Simulation summary

Co$_{3}$Al$_{2}$Se$_{6}$ in R3, parallel spin configuration / PBEsol / length of lattice vector a 6.531 Å / lattice parameter c 18.66 Å / density ρ 5.093 g/cm^3 / average nearest-neighbor distance 2.304 Å
Y$_{2}$Mo$_{2}$O$_{7}$ in Fd$\bar{3}$m / r2SCAN / length of lattice vector a 10.28 Å / density ρ 5.899 g/cm^3 / average nearest-neighbor distance 2.079 Å / minimum distance from Y to its nearest neighbors 2.225 Å / distance from yttrium to the furthest atom in its first coordination sphere 2.471 Å [experiment: a = 10.2 Å (pyrochlore, polycrystal, approximate)]
Gd2BiO2 in I4/mmm / PBEsol / length of lattice vector a 3.871 Å / lattice parameter c 13.49 Å / density ρ 9.127 g/cm^3 / average nearest-neighbor distance 2.502 Å / minimum distance from O to its nearest neighbors 2.243 Å / distance from oxygen to the furthest atom in its first coordination sphere 2.243 Å [experiment: a = 3.918 Å (powder)]
Ba$_{4}$CaTe$_{5}$ in R$\bar{3}$m, ε$_{biax}$ = +3% in the (0001) plane / HSE06 / length of lattice vector a 5.030 Å / lattice parameter c 58.19 Å / density ρ 4.795 g/cm^3 / average nearest-neighbor distance 3.475 Å / minimum distance from Ba to its nearest neighbors 3.532 Å / distance from barium to the furthest atom in its first coordination sphere 3.533 Å
AgGa$_{6}$Sn in Cmmm, P4/mmm-ordered / PBEsol / length of lattice vector a 6.068 Å / lattice parameter b 6.091 Å / lattice parameter c 8.098 Å / density ρ 7.156 g/cm^3 / average nearest-neighbor distance 2.899 Å
Mn$_{23}$C$_{6}$ in Fm$\bar{3}$m, P = 3 GPa / PBEsol (remark: doubtful) / length of lattice vector a 10.21 Å / density ρ 8.345 g/cm^3 / average nearest-neighbor distance 2.062 Å / minimum distance from C to its nearest neighbors 2.020 Å / distance from carbon to the furthest atom in its first coordination sphere 2.039 Å / dilatation ΔV/V -1.061 % [experiment: Mn23C6 (Fm-3m) at ambient pressure: density 7.53 g/cm³ (X-ray density); Mn23C6 (cubic, Fm-3m) at ambient pressure: a = 10.598 Å]
KCNS in Pbcm / PBEsol / length of lattice vector a 6.661 Å / lattice parameter b 6.570 Å / lattice parameter c 7.495 Å / density ρ 1.968 g/cm^3 / average nearest-neighbor distance 1.734 Å / minimum distance from N to its nearest neighbors 1.193 Å [experiment: a = 6.66, b = 6.635, c = 7.58 Å (diffraction, on the paper's own axes), density 1.886 g/cm³ (orthorhombic, 287 K)]
Sc4InY2N7 in R-3m, at 4.5 GPa / r2SCAN / length of lattice vector a 3.268 Å / lattice parameter c 55.70 Å / density ρ 5.518 g/cm^3 / average nearest-neighbor distance 2.293 Å / mean distance between the yttrium site and the 6 closest atoms 2.372 Å
Mo$_{2}$IrPt$_{5}$ in Amm2, ε$_{biax}$ = -2% in the (001) plane / r2SCAN / length of lattice vector a 4.494 Å / lattice parameter b 5.390 Å / lattice parameter c 9.799 Å / density ρ 19.02 g/cm^3 / average nearest-neighbor distance 2.676 Å / minimum distance from Mo to its nearest neighbors 2.695 Å
TiNb$_{4}$ in C2/m, +0.8% strain applied along the [100] axis / r2SCAN / length of lattice vector a 13.95 Å / lattice parameter b 4.602 Å / lattice parameter c 2.815 Å / density ρ 7.801 g/cm^3 / average nearest-neighbor distance 2.810 Å / minimum distance from Ti to its nearest neighbors 2.815 Å
pyrite-type GeN$_{2}$, -1% strain applied along the [111] axis / HSE06 / length of lattice vector a 4.645 Å / density ρ 6.670 g/cm^3 / average nearest-neighbor distance 1.625 Å / minimum distance from Ge to its nearest neighbors 1.992 Å / distance from germanium to the furthest atom in its first coordination sphere 1.999 Å / mean transverse normal strain 0.133 % [experiment: unstrained GeN2 (Pa-3): a = 4.67 Å]
Ti3SeTe5 in P3m1 / r²SCAN+D3(BJ) / length of lattice vector a 3.727 Å / lattice parameter c 19.61 Å / density ρ 6.055 g/cm^3 / average nearest-neighbor distance 2.714 Å / minimum distance from Se to its nearest neighbors 2.551 Å / distance from selenium to the furthest atom in its first coordination sphere 2.551 Å
Sn$_{5}$Ge$_{2}$Si$_{3}$ in Imm2 / r2SCAN / length of lattice vector a 4.251 Å / lattice parameter b 4.271 Å / lattice parameter c 30.49 Å / density ρ 4.939 g/cm^3 / average nearest-neighbor distance 2.580 Å
VNbTaO$_{6}$ in P4$_{2}$nm, spins antiparallel between neighbouring (001) planes / r2SCAN / length of lattice vector a 4.776 Å / lattice parameter c 9.085 Å / density ρ 6.745 g/cm^3 / average nearest-neighbor distance 1.995 Å
C$_{6}$H$_{8}$As$_{2}$ in P2$_{1}$/c / r²SCAN+D3(BJ) / length of lattice vector a 5.021 Å / lattice parameter b 5.479 Å / lattice parameter c 13.14 Å / density ρ 2.250 g/cm^3 / average nearest-neighbor distance 1.226 Å / interaxial angle β in the conventional cell 110.1 °
CsLiZrF$_{6}$ in P312, ε$_{biax}$ = +3% in the (0001) plane / HSE06 / length of lattice vector a 5.670 Å / lattice parameter c 6.359 Å / density ρ 3.236 g/cm^3 / average nearest-neighbor distance 2.145 Å / minimum distance from Li to its nearest neighbors 2.131 Å / distance from lithium to the furthest atom in its first coordination sphere 2.131 Å
Sr$_{4}$Li$_{3}$AgTe$_{4}$F$_{4}$ in I$\bar{4}$2m, -2% strain applied along the [110] axis / r2SCAN / length of lattice vector a 6.061 Å / lattice parameter c 19.23 Å / density ρ 5.011 g/cm^3 / average nearest-neighbor distance 2.631 Å / minimum distance from Li to its nearest neighbors 2.745 Å / distance from lithium to the furthest atom in its first coordination sphere 3.031 Å
ScFeGe in I4/mmm, spin-paired calculation / PBEsol / length of lattice vector a 3.887 Å / lattice parameter c 12.48 Å / density ρ 6.109 g/cm^3 / average nearest-neighbor distance 2.511 Å
Cu$_{3}$Al in P6$_{3}$/mmc / r2SCAN / length of lattice vector a 5.159 Å / lattice parameter c 4.188 Å / density ρ 7.488 g/cm^3 / average nearest-neighbor distance 2.566 Å
CoNiGeSi in Pm, ε$_{biax}$ = -1% in the (001) plane / r2SCAN / length of lattice vector a 5.111 Å / lattice parameter b 3.252 Å / lattice parameter c 5.894 Å / density ρ 7.402 g/cm^3 / average nearest-neighbor distance 2.277 Å / minimum distance from Si to its nearest neighbors 2.235 Å
calcium pyroniobate (Ca$_{2}$Nb$_{2}$O$_{7}$) in C2/m, ε$_{biax}$ = +2% in the (001) plane / r2SCAN / length of lattice vector a 6.936 Å / lattice parameter b 9.858 Å / lattice parameter c 5.358 Å / density ρ 3.499 g/cm^3 / average nearest-neighbor distance 1.943 Å / minimum distance from O to its nearest neighbors 1.835 Å [experiment: unstrained Ca2Nb2O7 (phase not stated): density 4.39 g/cm³]
Hf$_{3}$TiFe$_{8}$ in R3m, ε$_{biax}$ = -0.75% in the (10$\bar{1}$0) plane / PBEsol (remark: doubtful) / length of lattice vector a 4.841 Å / lattice parameter c 23.48 Å / density ρ 10.84 g/cm^3 / average nearest-neighbor distance 2.522 Å / minimum distance from Hf to its nearest neighbors 2.760 Å / distance from hafnium to the furthest atom in its first coordination sphere 2.980 Å
CdLaAu2Zn2 in P-3m1, +1.5% uniaxial strain along [11-20] / r2SCAN / length of lattice vector a 4.504 Å / lattice parameter c 7.038 Å / density ρ 10.32 g/cm^3 / average nearest-neighbor distance 2.763 Å / minimum distance from La to its nearest neighbors 3.238 Å / distance from lanthanum to the furthest atom in its first coordination sphere 3.519 Å
W$_{5}$Mo in C2/m, ε$_{biax}$ = +2.4% in the (100) plane / r2SCAN / length of lattice vector a 9.900 Å / lattice parameter b 3.248 Å / lattice parameter c 6.496 Å / density ρ 17.09 g/cm^3 / average nearest-neighbor distance 2.774 Å / minimum distance from Mo to its nearest neighbors 2.773 Å
GaIn$_{5}$As$_{3}$Sb$_{3}$ in Pmm2, +2.4% strain applied along the [100] axis / r2SCAN / length of lattice vector a 4.531 Å / lattice parameter b 13.31 Å / lattice parameter c 6.179 Å / density ρ 5.500 g/cm^3 / average nearest-neighbor distance 2.655 Å / minimum distance from Sb to its nearest neighbors 2.648 Å
barium aluminum sulfide (BaAl$_{2}$S$_{4}$) in I422 / HSE06 / length of lattice vector a 7.812 Å / lattice parameter c 5.896 Å / density ρ 2.949 g/cm^3 / average nearest-neighbor distance 2.406 Å
Sc$_{3}$Pd$_{2}$In$_{4}$ in P$\bar{6}$ / r2SCAN / length of lattice vector a 7.720 Å / lattice parameter c 3.560 Å / density ρ 7.293 g/cm^3 / average nearest-neighbor distance 2.784 Å
W$_{4}$Se$_{5}$Te$_{3}$ in P3m1, ε$_{biax}$ = -1% in the (0001) plane / r²SCAN+D3(BJ) / length of lattice vector a 3.350 Å / lattice parameter c 27.07 Å / density ρ 9.547 g/cm^3 / average nearest-neighbor distance 2.577 Å / minimum distance from W to its nearest neighbors 2.533 Å / distance from tungsten to the furthest atom in its first coordination sphere 2.701 Å
NbMn$_{2}$Te$_{6}$ in C2/m, ε$_{biax}$ = +0.8% in the (010) plane / rVV10 / length of lattice vector a 15.17 Å / lattice parameter b 3.764 Å / lattice parameter c 9.032 Å / density ρ 6.619 g/cm^3 / average nearest-neighbor distance 2.685 Å / minimum distance from Mn to its nearest neighbors 2.648 Å
KUCuS$_{3}$ in Cmcm, +0.5% strain applied along the [001] axis / PBEsol / length of lattice vector a 3.878 Å / lattice parameter b 13.86 Å / lattice parameter c 10.16 Å / density ρ 5.316 g/cm^3 / average nearest-neighbor distance 2.505 Å / minimum distance from Cu to its nearest neighbors 2.280 Å [experiment: KUCuS3 (Cmcm): a = 3.971 Å (single crystal, 293 K, single-crystal X-ray diffraction, on the paper's own axes)]
TaNb$_{2}$MoS$_{8}$ in P$\bar{6}$m2 / r²SCAN+D3(BJ) / length of lattice vector a 3.287 Å / lattice parameter c 24.45 Å / density ρ 5.220 g/cm^3 / average nearest-neighbor distance 2.452 Å / minimum distance from Mo to its nearest neighbors 2.429 Å / distance from molybdenum to the furthest atom in its first coordination sphere 2.429 Å
Ba3SrO4 in Amm2 / HSE06 / length of lattice vector a 4.246 Å / lattice parameter b 9.979 Å / lattice parameter c 9.796 Å / density ρ 4.510 g/cm^3 / average nearest-neighbor distance 2.487 Å